DFT results

## dimagnesium silicate (Mg2SiO4) (P-3m1), -2.4% (0001) biaxial strain, out-of-plane dimension fixed
r²SCAN results
remark: doubtful: two programs disagree under PBEsol
energy relative to the unstrained structure: 11.65 meV per atom

## Tl2VSCl5 (I4mm), +3% equibiaxial strain in (001)
HSE06 results
calculated minimum direct band gap: 2.040 eV
energy relative to the unstrained structure: 2.042 meV per atom
⟨σ∥⟩ (tension positive): 0.433 GPa

## Mg4La4BiP3O2 (Amm2)
HSE06 results
E_f: -1.55 eV atom⁻¹

## PdPtNi2Si4 (P1), P1 ordering, 33% unlike pairs
HSE06 results
remark: doubtful: it includes the strain energy of another functional's geometry
ΔE vs. Pm order: -2.394 meV per atom

## Cu3HgTe4 (P-43m)
HSE06 results
V/N: 24.5 Å³/atom

## Nb2TaAu2 (I4/mmm)
LDA results
D(E) averaged from about 0.2 eV below to about 0.2 eV above EF: 0.678 states/eV per atom

## Ge3SSe3Te2 (P3m1), -1.2% equibiaxial strain in (0001)
r2SCAN+D3(BJ) results
D(E) averaged from about 0.2 eV below to about 0.2 eV above EF: 0.483 states/eV per atom
⟨σ∥⟩ (tension positive): -1.095 GPa

## Na2CdSnSe4 (I-4)
MACE-MPA-0 (machine-learned potential) results
remark: doubtful: it relaxed to a cell whose proportions differ from the given one's by over 8%
bulk modulus B0: 27 GPa

## orthorhombic palladium monogermanide, at a pressure of 2.5 GPa
r²SCAN results
D(E) averaged from about 0.2 eV below to about 0.2 eV above EF: 0.231 states/eV per atom

## V4AlGa (Cmmm)
GGA-PBEsol results
V/N: 13.6 Å³/atom

## NiAs-type beryllium selenide, at a pressure of 2 GPa
LDA results
V/N: 13.9 Å³/atom

## MnPd2Ga (Fm-3m)
r²SCAN results
bulk modulus B0: 154 GPa

## Ag3SiTe4 (I-42m)
GGA-PBEsol results
V/N: 29.4 Å³/atom

## Au2Pb3 (P63/mmc)
r²SCAN results
V/N: 27.1 Å³/atom

## CdSnSTe (P2/m)
r²SCAN results
mean bond length between the Cd site and its 6 nearest neighbours: 2.966 Å

## AlB2-type tantalum diboride (P6/mmm), uniaxial ε_[0001] = -1.5%, ε⊥ = 0
TPSS results
D(E) averaged from about 0.2 eV below to about 0.2 eV above EF: 0.322 states/eV per atom
⟨vF⟩: 8.975 10⁵ m/s

## Ti2Au2AlIn (P-4m2)
PET-OMat-S (machine-learned potential) results
V/N: 20.0 Å³/atom

## Ta2TiBi (Cmcm)
SOGGA11 results
calculated VBM–CBM gap: 0.00 eV

## IrAlCoCu (P3m1)
revTPSS results
magnetization M: 0.35 Bohr magnetons per atom

## C12H11Cl3CoN6 (P-1)
HSE06+D3(BJ) results
magnetization M: 0.09 Bohr magnetons per atom

## C24H12B2N4S4 (P-1), at a pressure of 1.5 GPa
vdW-DF3-opt1 results
V/N: 10.7 Å³/atom
observed: C24H12B2N4S4 (P-1) at ambient pressure: volume = 12.65 Å³/atom (173 K, diffraction)

## dicobalt boride (Co2B) (I4/mcm)
LDA results
V/N: 8.1 Å³/atom
observed: volume = 8.85 Å³/atom (diffraction)

## Co2Ir3Al4 (Pmmm)
PBEsol+DMFT results
largest persistent d-electron local moment in the paramagnet: 1.730 μB
maximum short-time (τ = 0) d-shell moment: 1.957 μB
mass enhancement m*/m: 6.075

## Pb3CdS4 (P4/mmm), ordered variant in P4/mmm
r²SCAN results
V/N: 25.3 Å³/atom